First-principles data

At the HSE level, w-InN ((10-10) biaxial strain, ε = -1.5%) shows a calculated band gap Eg of 0.72 eV. When unstrained InN (P63mc) is measured, the band gap is 0.68 eV (300 K, direct). At the HSE06+D3(BJ) level, In2Te5 in C2/m (+0.75% uniaxial strain along [010]) shows a calculated band gap Eg of 0.90 eV. At the WC level, HfTiMoPd in P4mm shows a calculated band gap Eg of 0.00 eV. At the DD-RSH-CAM level, AgAlS2 in Pna21 shows a calculated band gap Eg of 4.01 eV. In the lab, AgAlS2 (I-42d) shows a band gap of 3.19 eV (single crystal, 300 K, thermoreflectance). According to GGA-PBEsol, K5AuO2Se in P4/mmm has a calculated band gap Eg of 1.50 eV. At the HSE level, NaLiCdO2 in C2/m shows a calculated band gap Eg of 2.45 eV. According to HSE, SrCdCu4O6 in Pmm2 (+3.6% biaxial strain in the (001) plane, other dimensions held) has a calculated band gap Eg of 0.00 eV. According to HSE12s, Gd3ZrO in P-4m2 has a calculated band gap Eg of 0.00 eV. According to HSE, ZnTeO4 in P2/c (with the lattice vectors of ZnWO4) has a calculated band gap Eg of 2.90 eV. At the MS2 level, GaAl2P3 in C222 shows a calculated band gap Eg of 1.97 eV. According to GGA-PBEsol, ordered Sn0.5Ge0.2Si0.3 in R3m has a calculated band gap Eg of 0.00 eV. At the AM05 level, CrCu5 in Cmmm (with the lattice vectors of CrRh5) shows a calculated band gap Eg of 0.00 eV. According to HSE, IrIn6 in P4/mmm (-1% biaxial strain in the (001) plane) has a calculated band gap Eg of 0.00 eV. According to r²SCAN, Pb4SSeTe2 in P3m1 (with the lattice vectors of Hg4SSeTe2) has a calculated band gap Eg of 0.27 eV. According to r2SCAN+D3(BJ), Hf2SnSSe5 in P3m1 has a calculated band gap Eg of 0.73 eV. At the GGA-PBEsol level, InGaY2N4 in R3m (+3.6% [11-20] uniaxial strain, lateral dimensions fixed) shows a calculated band gap Eg of 0.66 eV.